Computed values

MgSnP$_{2}$O$_{8}$ in #12, (010) in-plane biaxial strain of +1%
functional: PBEsol
strain energy: 0.648 meV atom⁻¹
direction-averaged in-plane stress σ$_{ip}$ (positive for tension): 1.345 GPa

CuAuSn$_{6}$ in #148
functional: SevenNet-l3i5 (machine-learned potential)
B$_{0}$: 49 GPa

ZnHg$_{3}$S$_{2}$Se$_{2}$ in #42
functional: HSE06
volume per atom: 26 Å³/atom

La$_{2}$NiSe$_{4}$ in #69
functional: LDA
remark: doubtful: it includes the strain energy of another functional's geometry
formation energy per atom: -1.4 eV per atom

CsAuO in #139
functional: PBEsol
isotropic shear modulus μ (Hill approximation): 9.88 GPa
polycrystalline Young's modulus (Hill): 26.33 GPa
elastic stiffness constant C$_{11}$: 45.55 GPa
elastic stiffness constant C$_{12}$: 19.22 GPa
elastic stiffness constant C$_{13}$: 14.18 GPa

MgZnHg$_{4}$S$_{2}$Se$_{4}$ in #8
functional: PBEsol
remark: doubtful: the gap is so narrow that the bands may be crossed or inverted
computed E$_{g}$ (direct): 0.042 eV

thortveitite-type In$_{2}$Si$_{2}$O$_{7}$, at p = 3 GPa
functional: r2SCAN
volume per atom: 12 Å³/atom
measured: In2Si2O7 (C2/m) at ambient pressure: volume = 11.89 Å³/atom (300 K, diffraction)

CuBSeS in #81
functional: M06
computed bandgap: 3.5 eV

Ba$_{3}$CaW$_{2}$O$_{6}$F$_{8}$ in #1
functional: PBEsol
computed bandgap: 3.8 eV

Sr$_{2}$IrRhZn$_{4}$ in #38
functional: r2SCAN
longest Ir–X distance (X = first-shell neighbor): 2.552 angstrom

Hf$_{2}$Nb$_{2}$WC$_{5}$ in #160, at p = 6 GPa
functional: TM
N(E) within ~0.4 eV of E$_{F}$: 0.286 states/eV per atom

SrAg$_{2}$S$_{2}$ in #141, uniaxial strain ε = -0.75% along [100]
functional: HSE06
c-axis lattice parameter: 12.83 angstrom
theoretical density: 5.047 g cm⁻³
mean nearest-neighbour distance: 2.505 angstrom
shortest S nearest-neighbour distance: 2.384 angstrom
longest S–X distance (X = first-shell neighbor): 2.387 angstrom
average strain perpendicular to the loading direction: 0.140 %